When alpha-caesium chloride ((001) plane strained biaxially by +0.5%) is calculated with PBE0, the computed smallest direct gap is 7.024 eV. Experiment gives unstrained CsCl (Pm-3m) a band gap of 8.3 eV. When tetragonal PbSrZr₂O₆ [P4mm] is calculated with HSE06 hybrid DFT, the computed band gap is 4.33 eV. We ran DFT (PBEsol) on cubic nickelous oxide (NiO) [F4̄3m] (with the lattice vectors of ZnO) and found that its elastic constant C12 is 87.08 GPa, its elastic constant C44 is 46.05 GPa and its largest spin moment on one atom is 1.505 μB. In experiments on unstrained NiO (Fm-3m), the ordered moment is 1.77 μB (for Ni). When orthorhombic Co₃Pt₂Cu₃Al₈ [Pmm2] is calculated with vdW-DF-C09, the density of states within about 0.4 eV of the Fermi level is 0.401 states/eV per atom. When NiSnC [F-43m] is calculated with r2SCAN meta-GGA, the lowest optical phonon at the zone centre (negative if imaginary) is -178.6 cm⁻¹. We ran HSE06@PBE on tetragonal GeSi₃O₈ [P4̄] and found that its computed smallest direct gap is 7.108 eV. When rhombohedral Zr₃S [R3̄c] is calculated with MACE-MPA-0 (machine-learned potential), the formation energy is -0.74 eV/atom. When tetragonal potassium chloropalladite (K₂PdCl₄) [P4/mmm] ((001) plane strained biaxially by +1.5%) is calculated with HSE06@PBE, the computed smallest direct gap is 3.093 eV. Measurements on unstrained K2PdCl4 (P4/mmm) find an optical gap of 1.83 eV (single crystal, 8 K, optical absorption). When HfZr3O8 [C222] (+3% biaxial strain in the (100) plane, other dimensions held) is calculated with DFT-LDA, the lowest optical phonon at the zone centre (negative if imaginary) is 122.3 cm⁻¹, the mean electronic relative permittivity is 4.407 and the long-wavelength refractive index (mean over directions) is 2.099. When rhombohedral SnGe₃ [R3m] is calculated with DFT (PBE), the density of states within about 0.2 eV of the Fermi level is 0.082 states/eV per atom. We ran DFT (PBEsol) on TiSi3O8 [R-3m] (R-3m order with 38% unlike pairs) and found that its formation energy is -2.90 eV/atom. We ran rev-vdW-DF2 on tetragonal Ga₄NP₃ [P4̄m2] ([100], [001] shear strain component = +6.75%) and found that its electron effective mass is 0.07 m_e. When alpha-aluminium orthophosphate is calculated with DFT (PBEsol), the lattice constant a is 4.979 Å, the lattice constant c is 11.04 Å, the density is 2.563 g/cm³, the mean distance to the nearest neighbour is 1.579 Å, the shortest distance from Al to its first shell of neighbours is 1.754 Å and the longest distance from Al to its first shell of neighbours is 1.760 Å. In experiments on AlPO4 (P3121), a = 4.92, c = 10.91 Å (berlinite) and the density is 2.59 g/cm³ (hexagonal, 298 K). We ran DFT (PBE) on trigonal WMoN₂ [P3m1] ((101̄0) plane strained biaxially by -2%) (remark: doubtful) and found that its mean Fermi velocity is 3.310 10⁵ m/s and its energy relative to the unstrained cell is 12.35 meV/atom. We ran HSE06@PBE on a sheet of BiSbTe3 (+3% biaxial strain in its plane) and found that its electron affinity is 4.58 eV. We ran RPBE on rhombohedral Zn₂Ga₃AlO₈ [R3̄m] ((0001) plane strained biaxially by +1.5%) and found that its computed smallest direct gap is 2.803 eV. When rhombohedral La₂FeGaO₆ [R3̄] is calculated with DFT (PBE), the largest spin moment on one atom is 3.961 μB. When orthorhombic RhCo₇ [Fmmm] is calculated with r2SCAN meta-GGA, the density of states within about 0.2 eV of the Fermi level is 0.773 states/eV per atom, the spin polarisation near the Fermi level is -69.02 % and the largest spin moment on one atom is 1.943 μB. When monoclinic GeSi₂N₄ [P2₁/m] ((001) plane strained biaxially by +1%) is calculated with GFN1-xTB (tight binding), the computed band gap is 3.59 eV. We ran DFT (PBE) on monoclinic indium metaphosphate (InP₃O₉) [Cc] ((001) plane strained biaxially by -0.8%) and found that its energy relative to the unstrained cell is 0.798 meV/atom and its mean in-plane stress, positive in tension is -0.926 GPa. We ran DFT-LDA on tetragonal SiGe₃ [P4̄m2] (remark: without LO-TO splitting) and found that its highest zone-center phonon is 404 cm-1. We ran PBE+D2 on trigonal K₃NaCr₂O₈ (at 6 gigapascals) and found that its computed smallest direct gap is 2.938 eV. When monoclinic BaCaSn₂O₆ [Pm] is calculated with DFT (PBEsol) (remark: doubtful), the hole mass (harmonic mean over directions) is 1.103 m_e. When tetragonal KScTi₂O₆ [I4̄2m] (at 3 gigapascals) is calculated with DFT (PBEsol), the electron effective mass is 1.24 m_e. We ran DFT (PBEsol) on orthorhombic Zn₃SSe₂ [Cmc2₁] ((100) plane strained biaxially by -4.5%) and found that its hole mass (harmonic mean over directions) is 0.316 m_e, its energy relative to the unstrained cell is 32.61 meV/atom and its mean in-plane stress, positive in tension is -4.977 GPa. We ran PET-OMat-S (machine-learned potential) on monoclinic Hf₃Zr₃N₄ [Cm] ([001] axis strained uniaxially by +2%) and found that its energy relative to the unstrained cell is 4.941 meV/atom and its uniaxial stress, positive in tension is 5.487 GPa. We ran DFT (PBEsol) on rock-salt SnS [Fm-3m] and found that its density is 5.303 g/cm³, its mean distance to the nearest neighbour is 2.869 Å, its lattice constant a is 5.737 Å and its mean distance from the S site to its 6 nearest neighbours is 2.869 Å. Experiment gives it a = 5.8 Å (diffraction). Experiment gives SnS (herzenbergite, Pnma) a density of 5.22 g/cm³. When monoclinic Ta₂NbWO₈ [C2/m] (atomic ordering with Immm symmetry) is calculated with DFT (PBE), the lattice constant a is 9.979 Å, the lattice constant b is 5.704 Å, the lattice constant c is 4.989 Å, the density is 8.966 g/cm³ and the mean distance to the nearest neighbour is 2.018 Å. We ran DFT (PBEsol) on NaMg14V [P-6m2] (+1.6% biaxial strain in the (0001) plane, other dimensions held) and found that its mean distance to the nearest neighbour is 3.096 Å, its shortest distance from Mg to its first shell of neighbours is 3.046 Å and its longest distance from Mg to its first shell of neighbours is 3.269 Å. When Al2SeS [R3m] is calculated with PET-OMAD-S+D3(BJ) (machine-learned potential), the shear modulus (Hill average) is 23.78 GPa, the Young's modulus (Hill average) is 59.09 GPa, the elastic constant C11 is 103.8 GPa, the elastic constant C12 is 32.18 GPa, the elastic constant C13 is 12.39 GPa and the elastic constant C33 is 50.75 GPa. When 1T-tantalum(IV) selenide ((0001) plane strained biaxially by +2%) is calculated with optB88-vdW (remark: without LO-TO splitting), the highest zone-center phonon is 239 cm-1. We ran WC on HfZr3N4 [Pm-3m] and found that its volume is 11.8 Å³/atom.